Crystal & Space group & Case & experimental value & Functional & Remark & Ionization potential (IP) [eV] \\
\hline
WMo3Se4Te4 & Cm & sheet, 2 layers & - & LDA & doubtful & 5.74 \\
ordered Mg$_{0.5}$Hg$_{0.5}$Se(100) surface & Pna2$_{1}$ & d$_{slab}$ = 3.7 Å & - & PBEsol & - & 5.67 \\
B$_{2}$PAs(110) surface & I-42d & d$_{slab}$ = 8.2 Å & - & r2SCAN & - & 5.68 \\
Sc2S2BrI & Pmm2 & sheet, 1 layer & - & TASK & doubtful & 6.68 \\
ordered In$_{0.5}$Ga$_{0.5}$F$_{3}$(11-20) surface & R-3 & d$_{slab}$ = 7.8 Å & - & HISS & - & 12.20 \\
palladium(II) sulfide (PdS) & P4$_{2}$/mmc & (101) surface, d$_{slab}$ = 15.1 Å & - & r2SCAN & - & 5.70 \\
MgAg$_{2}$TiS$_{4}$ (magnesium silver titanium sulfide) & I-4 & (100) surface, d$_{slab}$ = 14.1 Å & - & LDA & - & 6.00 \\
CdAl$_{4}$Sb$_{4}$S(11-20) surface & R3m & d$_{slab}$ = 4.3 Å & - & PBEsol & - & 5.25 \\
cadmium(II) iodide (CdI$_{2}$) & P-3m1 & isolated sheet, N = 4 layers & - & TASK & - & 6.83 \\
orthorhombic tin(II) selenide & Pnma & isolated sheet, 1L nanosheet & SnSe (orthorhombic (GeS-type, Pnma)): ionisation energy 4.92 eV ((100) face, XPS secondary cut-off) & r²SCAN+rVV10 & - & 4.62 \\
barite-type potassium fluoborate(001) surface & - & d$_{slab}$ = 10.5 Å & - & HSE06 & - & 10.45 \\
ScAgTe$_{2}$ (scandium silver telluride) & P-3m1 & (11-20) surface, d$_{slab}$ = 10.4 Å & - & HSE06 & - & 5.56 \\
magnesium telluride (MgTe) & Pmmn & (010) surface, d$_{slab}$ = 7.0 Å & - & LAK & - & 5.79 \\
ordered Cd$_{0.25}$Zn$_{0.75}$Te(11-20) surface & R3m & d$_{slab}$ = 6.5 Å & - & HSE06 & - & 5.76 \\
In$_{2}$Al$_{3}$P$_{3}$Sb$_{2}$(11-20) surface & R3m & d$_{slab}$ = 8.3 Å & - & LDA & - & 5.18 \\
CaGe$_{2}$As$_{2}$ & R-3m & isolated sheet, N = 2 layers & - & LDA & - & 4.10 \\
RuTlF6 & R-3m & (11-20) surface, 3.9 Å film & - & HSE06 & - & 9.24 \\
HfTi$_{2}$SiO$_{8}$(010) surface & Cmm2 & d$_{slab}$ = 9.7 Å & - & HSE06 & - & 7.96 \\
TlSbTeO$_{6}$(11-20) surface & P312 & d$_{slab}$ = 7.9 Å & - & HISS & - & 8.35 \\
Ca2N2S & C2/c & (010) surface, 3.9 Å film & - & TM & - & 2.98 \\
BeGeN$_{2}$(100) surface & Pna2$_{1}$ & d$_{slab}$ = 12.9 Å & - & WC & - & 5.39 \\
RhSbS$_{3}$ & P2$_{1}$/m & isolated sheet, N = 3 layers & - & rVV10 & - & 5.21 \\
rubidium potassium sodium arsenide RbK3Na2As2 & P3m1, no. 156 & (11-20) slab, 5.3 Å thick film & - & r2SCAN & - & 2.23 \\
KBiO$_{2}$ (potassium bismuth oxide) & C2/c & (100) surface, d$_{slab}$ = 12.8 Å & - & r2SCAN & - & 5.40 \\